Pb₈SeSTe₆ (space group P1̄, no. 2) was studied in r²SCAN, where its energy of mixing from Pb4STe3 and Pb4SeTe3 in the C2/m structure equals 0.608 meV/atom. IrGaS (space group Pmn21) was studied in HSE, where its calculated widest gap near the Fermi level equals 1.263 eV and its calculated gap between filled and empty levels equals 1.263 eV. TiHf₂NbO₈ (space group P1, no. 1) was studied in GGA-PBEsol, where its lattice constant a equals 5.562 Å, its lattice constant b equals 5.566 Å and its lattice constant c equals 5.771 Å. Within PET-MAD-S 1.6 (machine-learned potential), V₂W₅C₂N₅ (space group P3m1, no. 156) is found to have an energy of formation of -0.5 eV per atom. Within LDA, a neutral P vacancy (site 1 of 4) in InGa2P2As (space group P3m1) (36-atom cell, from the pure elements) (remark: doubtful: it includes the strain energy of another functional's geometry) is found to have a defect formation energy of 3.5 eV. The (010) surface of Y3Sc7 (space group C2/m) (7.0 Å film) was studied in HSE (remark: doubtful: it includes the strain energy of another functional's geometry), where its surface energy equals 1.1 J/m². The (110) surface of ZnSe (space group P42/mnm) (12.1 Å film) was studied in r2SCAN+D3(BJ) (remark: doubtful: the cell's symmetry or starting geometry may have kept it from a lower structure), where its surface energy equals 1.4 J/m². Measurements on ZnSe (F-43m) find a surface energy of 0.6 J/m² ((110) face, fracture energy, fracture experiments). Sc₂AsSb (space group P6₃/mmc, no. 194) was studied in r²SCAN (remark: doubtful), where its density of states within about 0.4 eV of the Fermi level equals 0.198 states/eV per atom. Within PET-OMAD-S (machine-learned potential), Pd₈Al₇Ir (space group P1, no. 1) (distant dopant pair) (remark: doubtful: the cell, or its vacuum, may be too small for this result) is found to have an interaction energy of the pair (negative for attraction) of 0.087 eV. The (10-10) surface of AuRhO2 (space group P63/mmc) (10.6 Å film) was studied in HSE, where its ionization potential equals 5.3 eV. Within TASK, the point defect Ag_Zn in β-zinc molybdate (substituted fraction x = 1/4) is found to have a calculated widest gap near the Fermi level of 1.532 eV and a calculated gap between filled and empty levels of 0.046 eV. Measurements on ZnMoO4 (P2/c) find an optical gap of 3.17 eV (at an unstated temperature, by optical absorption, on a powder of microcrystals). S substituting for Se (site 2 of 3) in Na2GeSe3 (space group P21/c) (1 in 12) was studied in GGA-PBEsol, where its calculated widest gap near the Fermi level equals 1.695 eV and its calculated gap between filled and empty levels equals 1.695 eV. In experiments on undoped Na2GeSe3 (P21/c), the band gap is 2.6 eV (absorption edge in optical transmission).